Simulation summary

With BLYP, we obtain for ordered Hf0.375Ti0.625N (No. 99) a calculated Eg of 0.00 eV.
Calculations on La2VMoN4 (No. 187) (at the lattice parameters of La2TiMoN4) with DFT (PBEsol) yield a calculated Eg of 0.00 eV.
Calculations on a two-dimensional crystal of ordered CdS0.5Se0.25Te0.25 with hybrid DFT (HSE06) (remark: doubtful: the step to a band edge, which was taken from another method's bands, may not hold here) yield a calculated Eg of 0.00 eV.
Calculations on ordered Si0.5Sn0.5 (No. 187) with HSEsol yield a calculated Eg of 0.49 eV.
With DFT (r2SCAN), we obtain for zinc blende MnN (ε_biax = +2% in the (110) plane) (remark: doubtful: so small a gap may close between the k-points) a calculated Eg of 0.08 eV.
Calculations on Ag3NbO4 (No. 15) with DFT (PBE) yield a calculated Eg of 1.13 eV.
Calculations on a sheet of HgGeBr5Cl with HSE06@PBE yield a calculated Eg of 2.55 eV.
Calculations on Nb2O5 (No. 59) with BLYP yield a calculated Eg of 2.04 eV. Experimentally, Nb2O5 (phase not stated) has a band gap of 3.4 eV (n-type).
With DFT (PBEsol), we obtain for beta-Si3N4 (No. 176) (ε_biax = +2% in the (11-20) plane) a calculated Eg of 3.78 eV. As measured, unstrained Si3N4 (amorphous) has a band gap of 5.0 eV (approximate value).
Calculations on Au2AgIn (No. 38) with DFT (PBEsol) yield a calculated Eg of 0.00 eV.
With DFT (r2SCAN), we obtain for Hf5Si4N (R-3m) a calculated Eg of 0.00 eV.
With PBE+D3(BJ), we obtain for 2H-WSe2 (No. 194) (+3% [11-20] uniaxial strain, lateral dimensions fixed) a calculated Eg of 0.87 eV. Experimentally, unstrained WSe2 (2H, P63/mmc) has a band gap of 1.2 eV.